{"formula": "Zr5Te2", "sg": "No. 139", "xc": "rev-vdW-DF2", "density [g/cm³]": 6.94, "states at Fermi level [per eV per atom]": 0.61}
{"formula": "AgHgTeBr", "sg": "No. 55", "xc": "r2SCAN+rVV10", "volume [Å³ per atom]": 30.4}
{"formula": "SrRuPF", "sg": "No. 129", "xc": "r2SCAN", "phonon-limited resistivity at 300 K along the best direction in r2SCAN [μΩ cm]": 15.26, "ratio of the highest to the lowest resistivity by direction in r2SCAN": 1021, "phonon-limited resistivity at 77 K by Ziman's formula in r2SCAN [μΩ cm]": 2.92, "rise of the phonon-limited resistivity with temperature at 300 K [% per K]": 0.38, "Drude lifetime of the electrons at 300 K in r2SCAN [fs]": 30.7, "plasma energy in r2SCAN [eV]": 2.64}
{"formula": "AuCu3-type YPt3", "xc": "PBEsol", "formation energy [eV per atom]": -0.99, "measured": "formation enthalpy -348 kJ/mol, or -0.901 eV per atom (give or take 0.021, by direct synthesis calorimetry)"}